Computed values

formula	space group	case	method	remark	result	experimental value
La3GaBr3	Pm-3m	-	PBE	-	V/N 33.1 Å^3/atom	volume 32.03 Å³/atom (diffraction)
GaB3N2P2	R3m	-	rev-vdW-DF2	-	lattice parameter a 3.078 angstrom; unit-cell parameter c 30.23 angstrom; density 3.859 g/cm³; nearest-neighbor distance averaged over all atoms 1.724 angstrom	-
BiSb3Se6	R3m	under biaxial strain of -1.5% in the (0001) plane	PET-OMat-S+D3(BJ) (machine-learned potential)	-	V/N 26.6 Å^3/atom	-
NbV4Cu4P4	I4/m	-	PBE	-	formation enthalpy -0.47 eV/atom	-
SnSSe	-	free-standing 2D crystal, uniaxial strain ε_xx = -2.4%, x ∥ shortest lattice vector	r²SCAN	-	nearest-neighbor distance averaged over all atoms 2.610 angstrom; height difference Δz between the highest and lowest atoms 3.059 angstrom; shortest S–X distance (X in the first shell) 2.579 angstrom; maximum first-shell S–neighbour separation r_max 2.621 angstrom; in-plane transverse strain 0.586 %	-
HgZnSeTe	P3m1	+1.5% biaxial strain in the (11-20) plane	rev-vdW-DF2	-	mean biaxial stress (tension positive) 1.095 GPa	-
V3Pt	Pm-3n	-	LAK	-	V/N 14.0 Å^3/atom	volume 13.95 Å³/atom (diffraction)
ordered W0.25Mo0.75S2	Pmm2	-	PBE	-	calculated E_g (direct) 1.454 eV	-
fcc Ir	Fm-3m	-	AM05	-	single-crystal elastic constant C44 288.1 GPa; Poisson's ratio (Voigt–Reuss–Hill average) 0.239; aggregate compressional wave velocity V_P 5.624 km/s; polycrystalline transverse sound velocity 3.292 km/s; elastic-constant Debye temperature T_D 451.3 K	C44 270 GPa (0 K), Poisson's ratio 0.26, longitudinal speed of sound 5.38 km/s (298 K), transverse speed of sound 3042 m/s (polycrystal, 293 K), Debye temperature 420 K (cubic)
RbO4Cl	F-43m	constrained to the CsO4Cl lattice	PET-OMat-S (machine-learned potential)	without LO-TO splitting	ω_max(Γ) 1007 cm^-1	-
InTaC2	P63mc	-	PBEsol	-	CBM effective mass 0.71 m₀	-
CsLuTi2O6	Amm2	external pressure of 1.5 GPa	PBEsol	-	harmonic mean of the directional hole effective masses 1.452 m₀	-
ScInGa2O6	R3	+0.8% biaxial strain in the (0001) plane	PBEsol	-	V/N 10.9 Å^3/atom	-
ordered CaCd0.5Zn0.5S2	P4/mmm	-	LDA	-	formation enthalpy -1.40 eV/atom	-
ordered Sb2SeS0.5Te1.5	Cm	under biaxial strain of +1.5% in the (010) plane	PBEsol	-	maximum first-shell S–neighbour separation r_max 2.600 angstrom; strain perpendicular to the (010) plane -0.736 %	-
EuTa2O6	P4/mmm	under biaxial strain of -2.4% in the (001) plane	PET-OMat-S (machine-learned potential)	-	V/N 13.6 Å^3/atom	unstrained EuTa2O6 (Pmmm): volume 13.02 Å³/atom (diffraction)